crystal  space group  case  experiment  functional  remark  theoretical energy band gap [eV]
MgPbSn4Se6  P2/m, #10  -  -  HSE06  -  0.0
Sr2Bi2O7  Imma, #74  -  -  M08-SO  -  4.1
In4AlAs4Sb  R3m, #160  -  -  r²SCAN50  -  1.9
HfCu4Zn  F-43m, #216  -  -  PBEsol  -  0.0
MnAl  Pm-3m, #221  (111) biaxial strain, ε_∥ = +2%, ε_⊥ = 0  -  HSE06  -  0.0
Pb2HgO2I2  C2/m  -  -  B3LYP  -  3.1
S  Cmme, #67  at 4 GPa  S (orthorhombic, Fddd) at ambient pressure: band gap 2.6 eV  LDA  -  0.3
ZnRuGa  Pmmm, #47  in the MgRuGa lattice  -  r2SCAN  -  0.0
Sn4PbGeS2Te4  Cm  -  -  r²SCAN0  doubtful  0.9
KBiSe2  R3m, #160  at 3 GPa  KBiSe2 (R-3m) at ambient pressure: band gap 1.09 eV (powder, diffuse reflectance)  evGW0@PBEsol  -  1.8
HgPb2I2Cl2  Cm, #8  -  -  HISS  -  2.6
TiPt4Al  Cmmm, #65  (001) plane strained biaxially by +2%  -  HSE06  -  0.0